First-principles data

N12-SX gives Tl incorporated on the K sublattice in F₅H₄K (C2/c) (1/4 substitution) a computed largest E_g near the Fermi energy of 7.472 eV and a computed highest occupied to lowest unoccupied eigenvalue gap of 7.472 eV.
optPBE-vdW gives O incorporated on the N sublattice in BiNSr₃ (P6₃/mmc) (1/6 substitution) a computed largest E_g near the Fermi energy of 0.401 eV and a computed highest occupied to lowest unoccupied eigenvalue gap of 0.000 eV. Experiment gives undoped BiNSr3 (Pm-3m) a band gap of 0.89 eV (powder, diffuse reflectance).
RS-DDH gives Hg incorporated on the Cd sublattice in CdCu₂S₂Se₂Si (C2) (1/4 substitution) a computed largest E_g near the Fermi energy of 1.520 eV and a computed highest occupied to lowest unoccupied eigenvalue gap of 1.520 eV.
HSE gives Zn2Ge2PAs3 (C2) a computed largest E_g near the Fermi energy of 1.391 eV and a computed highest occupied to lowest unoccupied eigenvalue gap of 1.391 eV.
rMS-RPBEl gives a 2D form of Ge₂O₃ a computed largest E_g near the Fermi energy of 4.046 eV and a computed highest occupied to lowest unoccupied eigenvalue gap of 4.046 eV.
r2SCAN+D4 predicts that Ga incorporated on the P sublattice in CuN₂P (I4̄2d) (1/8 substitution) has a computed largest E_g near the Fermi energy of 2.235 eV and a computed highest occupied to lowest unoccupied eigenvalue gap of 0.000 eV.
GGA-PBEsol gives a neutral F interstitial in Pb6SSe2Te3 (P1) (24-atom cell) a computed largest E_g near the Fermi energy of 0.411 eV and a computed highest occupied to lowest unoccupied eigenvalue gap of 0.000 eV.
mBEEF gives ordered ZnS₀.₅Se₀.₂₅Te₀.₂₅ (Pmm2) a computed largest E_g near the Fermi energy of 1.646 eV and a computed highest occupied to lowest unoccupied eigenvalue gap of 1.646 eV.